{"compound": "rhombohedral Mg2NbNiB4", "space_group": "R-3m", "method": "r2SCAN", "volume per atom [Å³ per atom]": 10.9}
{"compound": "ScVH6", "space_group": "P4/mmm", "method": "PBEsol", "volume per atom [Å³ per atom]": 5.6}
{"compound": "K4Tl2O3", "space_group": "C2/m", "method": "r2SCAN", "volume per atom [Å³ per atom]": 22.9}
{"compound": "orthorhombic BaCaThO4", "space_group": "Pmc21", "method": "r2SCAN", "volume per atom [Å³ per atom]": 17.2}
{"compound": "Zr2Fe3Au", "space_group": "P63/mmc", "method": "r2SCAN", "volume per atom [Å³ per atom]": 15.9}
{"compound": "hexagonal lithium cadmium borate", "method": "r2SCAN", "volume per atom [Å³ per atom]": 10.8, "observed": "volume = 10.88 Å³/atom (diffraction)"}
{"compound": "VMn4B2P", "space_group": "I4/mcm", "method": "r2SCAN", "volume per atom [Å³ per atom]": 10.4}
{"compound": "Sr3Co2Te2O12", "space_group": "P1", "method": "r2SCAN+rVV10", "volume per atom [Å³ per atom]": 12.4}